Simulation summary

Q: What does B3LYP give for YFe3 (R-3m)?
A: The formation energy is -0.01 eV per atom.

Task: estimate the vdW-DF3-opt2 result for Magnéli phase V5O9.
Answer: formation energy -2.56 eV per atom
In experiments on it, the formation enthalpy is -3393 kJ/mol (powder, 298.15 K, combustion calorimetry).

Q: What does PBEsol give for Mn5Si3-type Zr5Si3 (P6_3/mcm)?
A: The formation energy is -0.89 eV per atom.
In the lab, it shows a formation enthalpy of -576.1 kJ/mol (hexagonal).

Task: estimate the HSEsol result for SrMg3SiN4 (I41/a).
Answer: formation energy -1.14 eV per atom

Task: estimate the r2SCANh result for Ta4AlC3 MAX phase.
Answer: formation energy -0.69 eV per atom

Task: estimate the r2SCAN+rVV10 result for Cd2SiO4 (Fddd).
Answer: formation energy -2.12 eV per atom

Task: estimate the HSE06 result for type-a KCuF3.
Answer: formation energy -2.32 eV per atom

Task: estimate the r2SCAN+D4 result for antifluorite Na2S (Fm-3m).
Answer: formation energy -1.27 eV per atom
Experimentally, Na2S (Fm-3m) has a formation enthalpy of -89.8 kcal/mol, or -1.3 eV/atom (291 K).

Q: What does optB88-vdW give for Zr2SnC MAX phase (P63/mmc)?
A: The formation energy is -0.85 eV per atom.

Task: estimate the HSE06 result for Ce3Al (P6_3/mmc).
Answer: formation energy -0.30 eV per atom
Experimentally, Ce3Al (P63/mmc) has a formation enthalpy of -0.2798 eV/atom (powder, 300 K, direct isoperibol calorimetry).

Task: estimate the HSE06, corrected for spin-orbit coupling result for SrAuSi3 (I4mm).
Answer: formation energy -0.36 eV per atom

Task: estimate the PBE+D3 result for B2 LuIr (Pm-3m).
Answer: formation energy -0.90 eV per atom
As measured, LuIr (Pm-3m) has a formation enthalpy of -171 kJ/mol, or -0.886 eV/atom (298 K, high temperature calorimetry).

Task: estimate the BLYP result for h-TbInO3.
Answer: formation energy -2.64 eV per atom

Task: estimate the revTPSS result for Pr3Ga3Ge2O10S3 (P-62c).
Answer: formation energy -2.14 eV per atom

Q: What does PBE+D3 give for cubic perovskite BaTiO3?
A: The formation energy is -3.19 eV per atom.
In experiments on BaTiO3 (P4mm), the formation enthalpy is -1660 kJ/mol (298 K, Barin's thermochemical tables).

Task: estimate the vdW-DF-cx result for C14 HfAl2 (P6_3/mmc).
Answer: formation energy -0.44 eV per atom

Task: estimate the r2SCAN+U result for Mn4Nb2O9 (P-3c1).
Answer: formation energy -2.53 eV per atom

Task: estimate the PBE0 result for inverse spinel NiFe2O4 (Imma).
Answer: formation energy -1.73 eV per atom
When NiFe2O4 (trevorite, Fd-3m) is measured, the formation enthalpy is -258.1 kcal/mol.

Task: estimate the PBE result for cubic CaF2.
Answer: formation energy -3.92 eV per atom
Measurements on it find a formation enthalpy of -1220 kJ/mol, or -4.215 eV/atom (298 K).

Q: What does r2SCANh give for CoPt3 (Pm-3m)?
A: The formation energy is -0.24 eV per atom.

Task: estimate the revPBE+D3 result for KAg11V4O16 (Pbca).
Answer: formation energy -1.07 eV per atom

Q: What does revPBE give for TaNi3 (P21/m)?
A: The formation energy is -0.35 eV per atom.

Q: What does PBEsol give for Sb5O7I (P21/c) (remark: it relaxed far from the starting structure)?
A: The formation energy is -1.23 eV per atom.

Task: estimate the rVV10 result for orpiment (As2S3) (P21/c).
Answer: formation energy -0.16 eV per atom
Experimentally, it has a formation enthalpy of -85.8 kJ/mol (α, orpiment, 298.15 K).